Ca2Ti2S3O3 (Fmm2)
functional: PBEsol
CBM effective mass: 0.39 m_0

BaSrCaFeO6 (P42/mmc)
functional: PBEsol+DMFT
largest long-lived d-shell local moment in the paramagnetic state: 2.643 μB
max. instantaneous d moment: 2.948 μB

LuAu2 (P6/mmm), +3.6% uniaxial deformation along [0001], cell otherwise fixed
functional: r2SCAN
density of electronic states g(E) within roughly 0.2 eV on either side of the Fermi level: 0.539 states/eV per atom
mean magnitude of the group velocity on the Fermi surface: 6.385 10⁵ m/s
applied uniaxial stress (σ > 0 for tension): 3.599 GPa

La2Rh3Ag (R-3m)
functional: HSE06
density of electronic states g(E) within roughly 0.2 eV on either side of the Fermi level: 0.465 states/eV per atom

Pu2C3-type Y2C3, pressure: 16 GPa
functional: revTPSS
density of electronic states g(E) within roughly 0.4 eV on either side of the Fermi level: 0.331 states/eV per atom

TaRuCoGa (F-43m)
functional: PBEsol
density of electronic states g(E) within roughly 0.2 eV on either side of the Fermi level: 0.527 states/eV per atom
mean magnitude of the group velocity on the Fermi surface: 2.799 10⁵ m/s
DOS spin polarization near EF: 53.32 %
maximum atom-resolved spin moment: 0.787 μB
magnetocrystalline anisotropy energy E_MCA (positive favors an easy axis): 0.000 meV/atom
Ku: 0.000 MJ/m³

Ru6Al4SiGe (C2/m)
functional: WC
calculated electronic band gap: 0.00 eV

VCrRh10 (Imm2)
functional: SevenNet-0 (machine-learned potential)
ΔEf: -0.15 eV/atom

Cr2Te3 (R-3), constrained to the Ti2Te3 lattice
functional: r2SCAN
net magnetization: 1.21 μB per atom
experiment: unstrained CrTe1.5 (alloy, P-31c): saturation moment per atom 0.72 μB (5 K, magnetisation isotherm)

IrAg2CuAl4 (P3m1)
functional: SCAN
calculated electronic band gap: 0.00 eV

LaAlTiO5 (C2/c), under biaxial strain of -1.5% in the (001) plane
functional: HSE06
longest La–neighbour distance in the first coordination sphere: 2.591 angstrom
relative change in the (001) interplanar spacing: 0.955 %

Sc6In2BN (P4/mmm)
functional: r2SCAN
atomic volume: 19.1 Å³ per atom

C5H5ClIAs (P21/m), pressure: 3 GPa
functional: r2SCAN+D3(BJ)
cell length a: 7.141 angstrom
b-axis lattice constant: 5.976 angstrom
c-axis lattice parameter: 8.188 angstrom
ρ: 2.893 g cm⁻³
mean distance to the closest neighbouring atom: 1.300 angstrom
shortest I–neighbor distance in the first coordination shell: 1.650 angstrom

YMn2Sn2 (I4/mmm)
functional: PBEsol
remark: not the ground state
ΔEf: -0.16 eV/atom

TaNbSi2P2 (Pm)
functional: HSE06
calculated electronic band gap: 0.00 eV

Ag2HgGeSOTe2 (P1)
functional: PBEsol
atomic volume: 23.1 Å³ per atom

AuRhO2 (R-3m), +3.6% shear deformation between [1-100] and [0001]
functional: mBJ
threshold energy for strong absorption (10 per micrometer): 1.917 eV
R at 589 nm: 36.71 %
589 nm refractive index: 3.799
absorption index k at 589 nm: 0.990
193 nm refractive index: 1.814
absorption index k at 193 nm: 1.048

Cu2InBSe4 (Fmm2)
functional: PBEsol
remark: doubtful: it relaxed to a cell whose proportions differ from the given one's by over 8%
total-energy difference E − E(ordered I-4): -7.208 meV/atom

Sr2CaB2Se6 (C2/m), on the lattice of Ba2CaB2Se6
functional: PBEsol
mh* (harmonic average over directions): 0.552 m_0

Ag2PdSn (P21/m), +3% shear deformation between [010] and [100]
functional: PBEsol
density of electronic states g(E) within roughly 0.2 eV on either side of the Fermi level: 0.351 states/eV per atom
energy relative to the unstrained structure: 0.599 meV/atom
shear stress τ: 0.385 GPa

CrFe2Ru (P4mm)
functional: PBEsol
remark: not the ground state
net magnetization: 1.18 μB per atom

Li3PSe4 (Pmn21), under biaxial strain of -1.6% in the (010) plane
functional: r2SCAN
energy relative to the unstrained structure: 1.553 meV/atom
⟨σ∥⟩ (tension positive): -0.670 GPa

Ni12AlP3 (P4/mmm), pressure: 6 GPa
functional: HISS
calculated electronic band gap: 0.00 eV

ordered Mg0.5Hg0.5S (P3m1)
functional: MACE-MPA-0+D3(BJ) (machine-learned potential)
elastic constant C44: 9.56 GPa
VRH Poisson's ratio: 0.394
longitudinal acoustic velocity (polycrystalline average): 3.839 km s⁻¹
aggregate shear-wave velocity VS: 1.604 km s⁻¹
Debye temperature from elastic wave velocities: 186.8 K

Ga2B2N3As (P3m1)
functional: HSE06
density of electronic states g(E) within roughly 0.2 eV on either side of the Fermi level: 0.182 states/eV per atom

HfVSn2S8 (P3m1), +1% biaxial strain in the (0001) plane
functional: PBEsol+DMFT
largest long-lived d-shell local moment in the paramagnetic state: 1.082 μB
max. instantaneous d moment: 1.946 μB
mass enhancement factor: 2.018

Sn2PtS6 (P-3m1)
functional: LDA
calculated minimum direct band gap: 1.511 eV

C2Cl4N3P (Cmcm), +1% biaxial strain in (001), no Poisson relaxation
functional: SCAN+rVV10
calculated electronic band gap: 4.16 eV

keatite (SiO2), ε_[110] = -4.5%, uniaxial
functional: non-SCC DFTB (tight binding)
atomic volume: 13.5 Å³ per atom
experiment: unstrained SiO2 (P41212): volume 13.34 Å³/atom (diffraction)

MgSc2Te4 (R-3m)
functional: optB88-vdW
remark: doubtful
CBM effective mass: 4.16 m_0

Ba2Bi2O5 (P21/c), pressure: 4.5 GPa
functional: r2SCAN
CBM effective mass: 0.55 m_0

Ta2Se3 (P21/m)
functional: LAK
density of electronic states g(E) within roughly 0.2 eV on either side of the Fermi level: 0.380 states/eV per atom